First-principles data

Experimentally, MnSb (P63/mmc) has an ordered moment of 3.3 μB (NiAs type, powder, for Mn, 293 K, magnetic form factor extrapolated to zero scattering vector, neutron diffraction). MnSb (P63/mmc) was studied in PBE, where its DOS within ~0.2 eV of E_F equals 0.621 states/eV per atom, its average electron speed at the Fermi level equals 3.692 10⁵ m/s, its spin polarisation in the vicinity of the Fermi level equals -18.53 % and its maximum spin magnetic moment on a single atom equals 3.155 μ_B. In the lab, Ta (Im-3m) at ambient pressure shows a volume of 18.06 Å³/atom (diffraction). Within EAM (force field), Ta (Im-3m) (at 8 GPa) is found to have a volume per atom of 17.4 A^3/atom. LaRu2Ge2 (I4/mmm) (+1% biaxial strain in the (110) plane) was studied in MACE-MPA-0 (machine-learned potential) (remark: without LO-TO splitting), where its ω_max(Γ) equals 252 1/cm. When GeS (B16, Pnma) is measured, the band gap is 1.77 eV. GeS (F-43m) was studied in optB88-vdW (remark: doubtful: so small a gap may close between the k-points), where its calculated bandgap equals 0.06 eV. Within PBE, TaNb5P6 (Imm2) is found to have a calculated bandgap of 0.00 eV. Within PBE, BaCaTi2O6 (Pmm2) is found to have a static dielectric constant κ of 46.8. Within PBE, MgCd2ZnSe4 (I-4) (+2.4% biaxial strain in the (001) plane) is found to have an a-axis lattice constant of 6.176 Å, a c lattice constant of 11.65 Å, a volumetric mass density of 4.710 g/cm3, a mean NN distance of 2.567 Å, a smallest first-neighbour distance of magnesium of 2.604 Å and a d_max from Mg to its first coordination shell of 2.604 Å. Hf4SSe7 (Cm) (+1.2% biaxial strain in the (100) plane) was studied in PBE+D3(BJ), where its d_max from Se to its first coordination shell equals 2.692 Å and its strain along the (100) plane normal equals -0.485 %. RbBiSe2 (R-3m) was studied in MACE-MPA-0 (machine-learned potential), where its incompressibility equals 30 GPa. rock-salt MgO (+3% uniaxial strain along [111]) was studied in PBEsol, where its orientationally averaged effective hole mass (harmonic average) equals 0.839 m0, its strain energy equals 8.450 meV per atom and its stress along the uniaxial loading direction (positive for tension) equals 10.01 GPa. Within MACE-MPA-0 (machine-learned potential), Mg3Sb2P4 (P-43m) is found to have a formation energy of -0.15 eV per atom. Ba4NiRe2O12 (R3m) was studied in r2SCAN, where its net magnetic moment μ equals 0.10 Bohr magnetons per atom. SnSi9 (I-4m2) was studied in GFN1-xTB (tight binding), where its second-order elastic constant C13 equals 62.39 GPa, its second-order elastic constant C33 equals 124.3 GPa and its second-order elastic constant C44 equals 47.05 GPa. Within PET-OMAD-S (machine-learned potential), Cd2SSe (R3m) (+2% biaxial strain in the (0001) plane) is found to have a volume per atom of 27.0 A^3/atom. AgPt3Au2 (C2) (+1.6% biaxial strain in the (001) plane, other dimensions held) was studied in PBEsol, where its DOS within ~0.2 eV of E_F equals 0.753 states/eV per atom, its strain energy equals 10.95 meV per atom and its direction-averaged in-plane stress σ_ip (positive for tension) equals 6.631 GPa. Ga2TeSe (P-6m2) (at 1 GPa) was studied in PBE+D3(BJ), where its volume per atom equals 26.2 A^3/atom.